Calculated properties

Task: estimate the r²SCAN result for GeSi [#44] (-2.4% biaxial strain parallel to (001)).
Answer: volume 21.8 Å³ per atom

Q: What does r2SCAN+D3(BJ)-ATM give for Ag2GaInTe4 [#121]?
A: The formation energy is -0.31 eV per atom.

Q: What does LDA give for Br2CdClRb [#11] (-1.5% biaxial strain parallel to (001))?
A: The energy relative to the unstrained cell is 1.265 meV/atom and the mean in-plane stress, positive in tension is -0.460 GPa.

Q: What does WC give for Ga2AlBP4 [P3m1]?
A: The volume is 18.3 Å³ per atom.

Q: What does GGA-PBEsol give for CdSTe2Zn2 [#119]?
A: The mean electron effective mass is 0.08 electron masses.

Q: What does r²SCAN give for Ba2O6SnZr [#225]?
A: The formation energy is -3.06 eV per atom.

Q: What does r2SCAN+D4 give for CaCu2SiTe4 [#121]?
A: The calculated band gap is 1.08 eV.

Q: What does r²SCAN give for Al3CoRe2 [#123]?
A: The density of states within about 0.2 eV of the Fermi level is 0.743 states/eV per atom.

Task: estimate the GGA-PBEsol result for hexagonal vanadium disilicide (under uniaxial strain of +2.4% in the [11-20] direction).
Answer: density of states within about 0.2 eV of the Fermi level 0.574 states/eV per atom, energy relative to the unstrained cell 7.931 meV/atom and uniaxial stress, positive in tension 8.329 GPa

Q: What does GGA-PBEsol give for tricalcium tungstate (Ca3WO6) [#12] (under uniaxial strain of -3% in the [100] direction)?
A: The calculated band gap is 3.10 eV.
In the lab, unstrained Ca3WO6 (P21/c) shows a band gap of 3.6 eV (powder, diffuse reflectance).

Q: What does HSE give for half-Heusler MgCuSb [F-43m]?
A: The volume is 19.9 Å³ per atom.
Experiment gives it a volume of 19.55 Å³/atom (diffraction).

Q: What does HSE12 give for L12 Ir3Sc?
A: The calculated band gap is 0.00 eV.

Task: estimate the HSE result for Cu2HgGeS2Te2 [C2] (-1% biaxial strain in the (010) plane).
Answer: calculated smallest direct gap 0.709 eV, energy relative to the unstrained cell 1.071 meV/atom and mean in-plane stress, positive in tension -0.709 GPa

Task: estimate the r²SCAN result for PdIn [Pm-3m] (+1.5% uniaxial strain along [111]) (remark: without LO-TO splitting).
Answer: highest zone-center phonon frequency 143 cm⁻¹

Task: estimate the GGA-PBEsol result for AgNb [#129] (remark: doubtful).
Answer: mean Fermi velocity 5.239 10⁵ m/s

Q: What does r²SCAN give for BaSrZn2SiGa [P3m1]?
A: The calculated band gap is 0.00 eV.

Q: What does GGA-PBEsol give for GeSi7 [#215]?
A: The highest zone-centre vibration of the computed cell is 496.9 cm⁻¹ and the energy of mixing from Ge and Si in the Fd-3m structure is 4.821 meV/atom.

Q: What does GGA-PBEsol give for Co2LaSi2Zr [#164]?
A: The lowest optical phonon at the zone centre (negative if imaginary) is 91.40 cm⁻¹.

Task: estimate the GGA-PBEsol result for stannite Cu2CdSnSe4 [I-42m] (remark: doubtful).
Answer: mean lattice thermal conductivity at 300 K 4.935 W/(m K), lattice thermal conductivity across the c axis at 300 K 5.189 W/(m K), lattice thermal conductivity along the c axis at 300 K 4.427 W/(m K) and mean lattice thermal conductivity at 300 K with a single isotope of each element 4.988 W/(m K)
As measured, it has a thermal conductivity of 2.9 W/(m K) (polycrystal, 295 K, laser flash) and a thermal conductivity of 1.01 W/(m K) (stannite, 298 K).

Q: What does HSE give for MgPb3SnTe5 [#160]?
A: The calculated smallest direct gap is 0.949 eV.

Task: estimate the HSE result for AgTa2 [#129].
Answer: density of states within about 0.2 eV of the Fermi level 0.464 states/eV per atom, shear modulus (Hill average) 66.36 GPa, Young's modulus (Hill average) 176.6 GPa, elastic constant C11 244.3 GPa, elastic constant C12 151.8 GPa and elastic constant C13 137.0 GPa

Task: estimate the HSE result for W6PtAg [Pm-3].
Answer: density of states within about 0.2 eV of the Fermi level 0.667 states/eV per atom

Q: What does SOGGA give for K5H4Cl [Immm]?
A: The static dielectric constant is 8.9.

Task: estimate the HSE12s result for AlBi2Ga4P2Sb [#8].
Answer: volume 26.1 Å³ per atom

Q: What does GGA-PBEsol give for AlIn3P3Sb [#160] (+2.25% shear, axes [0001] and [11-20]) (remark: without LO-TO splitting)?
A: The highest zone-center phonon frequency is 346 cm⁻¹.

Task: estimate the GGA-PBEsol result for Ag5H3F2 [C2/m].
Answer: bulk modulus 93 GPa

Q: What does GAM give for Hg3MgSe2Te2 [#35]?
A: The formation energy is -0.18 eV per atom.

Task: estimate the GW (G₀W₀@HSE06) result for As2CaGeO8 [#12].
Answer: calculated smallest direct gap 6.372 eV

Q: What does HSE give for Ba2AuN [R3m]?
A: The calculated smallest direct gap is 1.421 eV.

Task: estimate the HSE result for AlCaGaSr [#216].
Answer: lowest optical phonon at the zone centre (negative if imaginary) 72.15 cm⁻¹

Q: What does r²SCAN give for C4CdHgN4S4 [#82] (under uniaxial strain of -3% in the [100] direction)?
A: The static dielectric constant is 6.6.

Task: estimate the WC result for Mg3Te4Zn [#215] (+3% biaxial strain parallel to (111)).
Answer: energy relative to the unstrained cell 11.72 meV/atom and mean in-plane stress, positive in tension 1.900 GPa